{"compound": "alpha-MnMoO4-type VCrO4", "system": "at p = 3 GPa", "observed": "VCrO4 (C2/m) at ambient pressure: volume 11.66 Å³/atom (293 K, diffraction)", "method": "PET-OMat-S+D3(BJ) (machine-learned potential)", "atomic volume [Å^3/atom]": 12.0}
{"compound": "Ni4Ti2ZrHfSi4", "space_group": "Cm, monoclinic", "system": "+0.8% uniaxial strain parallel to [100]", "method": "DFT-PBEsol", "atomic volume [Å^3/atom]": 14.3}
{"compound": "Ga6AsP5", "space_group": "C222, orthorhombic", "system": "+1.6% uniaxial strain parallel to [010]", "method": "GFN1-xTB (tight binding)", "atomic volume [Å^3/atom]": 22.8}
{"compound": "AlCuSTe", "space_group": "Pmm2, orthorhombic", "method": "DFT-r2SCAN", "atomic volume [Å^3/atom]": 22.5}
{"compound": "Ti4O5", "space_group": "I4/m, tetragonal", "method": "DFT-r2SCAN", "atomic volume [Å^3/atom]": 10.1}
{"compound": "Li3AgY4Se8", "space_group": "P-3m1", "method": "mBEEF", "atomic volume [Å^3/atom]": 23.8}
{"compound": "Co4RuIrSc2C2", "space_group": "I4/mmm, tetragonal", "method": "PET-OMat-S (machine-learned potential)", "atomic volume [Å^3/atom]": 12.0}
{"compound": "GaZnPdPt", "space_group": "P4mm, tetragonal", "method": "optB86b-vdW", "atomic volume [Å^3/atom]": 14.5}
{"compound": "GdSbO4", "space_group": "I41/a, tetragonal", "method": "MACE-MPA-0+D3(BJ) (machine-learned potential)", "atomic volume [Å^3/atom]": 13.1}
{"compound": "AlCu2Pt", "space_group": "P4/mmm, tetragonal", "method": "SCAN+rVV10", "atomic volume [Å^3/atom]": 12.6}
{"compound": "Ga6InAs6Sb", "space_group": "R3m, rhombohedral", "system": "at p = 6 GPa", "method": "DFT-r2SCAN", "atomic volume [Å^3/atom]": 22.6}
{"compound": "AlTaGe", "space_group": "I4mm, tetragonal", "method": "MS-B86bl", "atomic volume [Å^3/atom]": 16.2}
{"compound": "LuBr3", "space_group": "P63/m, hexagonal", "method": "MS0", "atomic volume [Å^3/atom]": 36.5}
{"compound": "HfRh4In2Si", "space_group": "P4/mmm", "method": "DFT-PBEsol", "atomic volume [Å^3/atom]": 15.4}
{"compound": "cubic perovskite RbPbCl3", "space_group": "Pm-3m", "method": "DFT-r2SCAN", "atomic volume [Å^3/atom]": 36.1}
{"compound": "In4AlAs5", "space_group": "Cm", "method": "MACE-MPA-0 (machine-learned potential)", "atomic volume [Å^3/atom]": 28.3}